DFT results

Q: What does LDA (VWN) give for a two-dimensional (2D) nanosheet of tantalum disulphide (double layer, interlayer rotation 180°, S–S eclipsed across the interface)?
A: The electronic density of states near the Fermi level (within about 0.2 eV) is 0.755 states/eV per atom.

Q: What does MACE-MPA-0 (machine-learned potential) give for ordered Mg$_{0.5}$Zn$_{0.5}$S (P3m1)?
A: The volume is 21.7 Å³/atom.

Q: What does PBE give for ordered Ti$_{2}$PI$_{0.5}$Br$_{0.5}$ (P$\bar{6}$m2) (superlattice, 2/2 stacking)?
A: The volume is 18.0 Å³/atom.

Q: What does PBE+D3 give for ordered Sn$_{0.5}$Ge$_{0.5}$Se$_{2}$ (P$\bar{3}$m1) (superlattice, 2/2 stacking) (remark: doubtful: it includes the strain energy of another functional's geometry)?
A: The formation energy is -0.23 eV per atom.

Q: What does HSE06 give for bismuth scandium oxide (P6$_{3}$/mmc)?
A: The calculated energy gap is 2.06 eV.

Q: What does PBEsol give for ordered Ta$_{1.5}$Nb$_{1.5}$CN$_{2}$ (Pmm2) (superlattice, 2/2 stacking)?
A: The average distance between Ta and its 6 nearest neighbours is 2.224 Å.

Q: What does PET-OMat-S (machine-learned potential) give for Pb$_{3}$CdSe$_{2}$S$_{2}$ (R$\bar{3}$m) (superlattice, 4/4 stacking)?
A: The bulk elastic modulus is 52 GPa.

Q: What does rigid-ion Morse (force field) give for rutile tin(IV) oxide (P4$_{2}$/mnm)?
A: The C44 is 125.5 GPa, the polycrystalline Poisson's ratio ν (Hill average) is 0.269, the polycrystalline longitudinal elastic wave velocity v$_{l}$ is 7.277 km s⁻¹, the transverse wave speed c$_{T}$ in a polycrystalline solid is 4.091 km s⁻¹ and the Debye temperature (elastic) is 592.5 K.
When it is measured, the C44 is 103.1 GPa (cassiterite (rutile structure), 298 K), the Poisson's ratio is 0.29 (single crystal, Voigt-Reuss-Hill average of ultrasonic elastic constants), the longitudinal speed of sound is 7.046 km/s (single crystal, Voigt-Reuss-Hill average of ultrasonic elastic constants), the transverse speed of sound is 3.75 km/s (rutile, polycrystal) and the Debye temperature is 554.8 K (rutile, 298 K, from elastic constants, Hill average of measured single-crystal constants).

Task: estimate the PBE result for ordered In$_{0.5}$Ga$_{0.5}$P$_{0.5}$Sb$_{0.25}$As$_{0.25}$ (Pmm2) (superlattice, 2/2 stacking).
Answer: formation energy -0.21 eV per atom

Task: estimate the LDA result for a two-dimensional (2D) nanosheet of ZrSSe (bilayer, one layer rotated by 180°, S directly above Se) (remark: doubtful).
Answer: IP 6.01 eV

Q: What does PBEsol give for cubic AlLaO$_{3}$?
A: The formation energy is -3.40 eV per atom.
Measurements on La2Al2O6 (R-3c) find a formation enthalpy of -3588 kJ/mol, or -3.7185 eV/atom (298 K).

Q: What does rev-vdW-DF2 give for a sheet of GeBrI (two layers, turned 180°, I over Ge)?
A: The calculated energy gap is 1.91 eV.